First-principles data

- TlSrO₆I in P312: optB88-vdW G_VRH 30.74 GPa, Young's modulus E in the Hill approximation 81.37 GPa, C11 150.0 GPa, C12 89.97 GPa, C13 46.86 GPa
- Sc₂Tl₂As₂O in I4/mmm: HSE06 hybrid DFT DOS within ~0.2 eV of E_F 0.071 states/eV per atom
- Ta₂WSe₆ in P6̄m2: TM (remark: doubtful: it includes the strain energy of another functional's geometry) ΔH_f -0.8 eV/atom
- SnCdAg₂Se₂Te₂ in C2: PET-OMat-S (machine-learned potential) ΔE vs. Fmm2 order -4.287 meV per atom
- CaScSb2 in I4/mmm, +2.4% biaxial strain in the (001) plane: HSE06 hybrid DFT DOS within ~0.2 eV of E_F 0.564 states/eV per atom, half-trace of the in-plane stress tensor (compression negative) 2.064 GPa
- alpha-rhombohedral B, +1.6% biaxial strain in the (11-20) plane: GGA-PBEsol volume per atom 7 Å³ per atom; vs experiment: unstrained B (R-3m): volume = 7.32 Å³/atom (diffraction)
- NaRbGeF₆ in P312: GGA-PBEsol C33 28.18 GPa, C44 12.78 GPa, VRH Poisson's ratio 0.312, longitudinal acoustic velocity (polycrystalline average) 3.501 km s⁻¹, transverse sound velocity v_t of the polycrystalline aggregate 1.829 km s⁻¹, Debye characteristic temperature from elastic data 235.3 K
- Na₂Cs₄SbP in P6̄m2: PBEsol+D3(BJ) hole eff. mass (directional harmonic avg.) 2.230 m0
- Cd₂BeSe₂Te in P3m1, on the lattice of BeZn2Se2Te: GGA-PBEsol hole eff. mass (directional harmonic avg.) 0.259 m0
- AlGa₃P₂As₂ in Fmm2, +1% biaxial strain in the (100) plane: GGA-PBEsol strain energy 1.949 meV per atom, half-trace of the in-plane stress tensor (compression negative) 1.630 GPa
- MnW₂Ti in P4/nmm, +1.2% biaxial strain in the (001) plane: LAK 589 nm reflectivity 54.91 %, refractive index n (λ = 589 nm) 4.125, optical constant k at λ = 589 nm 3.214, refractive index n (λ = 193 nm) 1.231, optical constant k at λ = 193 nm 2.994
- Ti5WCo4 in P4/mmm: EAM (force field) K_0 143 GPa
- Pd₂RuLa₃Mg₃ in P6̄2m: GGA-PBEsol ΔH_f -0.4 eV/atom
- Ni₂Pb₃O₅ in Cmmm: BEEF-vdW net magnetization 0.1 μ_B/atom
- IrLa₂Ba in R3̄m: PET-OMat-S (machine-learned potential) K_0 19 GPa
- Hf₃SSe₃Te₂ in Cm: r2SCAN+rVV10 volume per atom 27 Å³ per atom
- Ni4Au2CuAgPb8 in C2/m, at 3 GPa: HSE06 hybrid DFT computed energy gap 0.0 eV
- FePdSe4 in C2/m, spins parallel: rev-vdW-DF2+SOC net magnetization 0.2 μ_B/atom
- Ag2HgBr2I2 in P1: DFT-LDA computed energy gap 0.9 eV
- Ni₂PdFeMn₂ in P3m1: PET-OMat-S (machine-learned potential) K_0 125 GPa
- Al₅P₄Sb in R3m: PET-OMat-S (machine-learned potential) lowest q = 0 optical phonon frequency ν_opt (minus sign if imaginary) 53.93 cm-1
- PbBa₂Br₃I₃ in P6̄2m: HSE06 hybrid DFT volume per atom 36 Å³ per atom
- Hg₂PoTe in P4/mmm: HSE12 computed energy gap 0.0 eV
- GaFe₄ in I4/m: GGA-PBEsol DOS within ~0.2 eV of E_F 0.808 states/eV per atom, spin polarization around the Fermi energy -14.79 %, largest atomic spin magnetic moment 2.201 μ_B
- SnHf₄S₉Se in P3m1, at 2 GPa: rev-vdW-DF2 volume per atom 21 Å³ per atom
- NaBBr4 in Cmcm: PET-MAD-S 1.6 (machine-learned potential) volume per atom 31 Å³ per atom
- PtPd₂Yb in P4/mmm: HSE06 hybrid DFT computed energy gap 0.0 eV
- PbCdSn2Se4 in Cmmm: PET-MAD-S 1.6 (machine-learned potential) ΔE vs. P2/m order -13.87 meV per atom
- Mg2Cd2SSe2Te in Amm2: r2SCAN meta-GGA mass per unit volume 4.351 g/cm^3, average nearest-neighbor distance 2.570 Å, a-axis lattice constant 4.302 Å, b lattice parameter 8.629 Å, c lattice constant 12.15 Å, average of the 4 shortest interatomic distances from the Mg site 2.604 Å
- NbSn₂TiSe₈ in P3m1: r2SCAN+D3(BJ) a-axis lattice constant 3.683 Å, c lattice constant 24.68 Å, mass per unit volume 5.785 g/cm^3, average nearest-neighbor distance 2.640 Å, shortest bond length from Se to its first coordination sphere 2.578 Å, longest center-to-vertex distance in the Se coordination polyhedron 2.674 Å
- RhSrNaF₆ in P312, +2.4% biaxial strain in the (0001) plane: r2SCAN meta-GGA volume per atom 15 Å³ per atom
- Ga₄Al₄Cr₃ in Cm: GGA-PBEsol volume per atom 14 Å³ per atom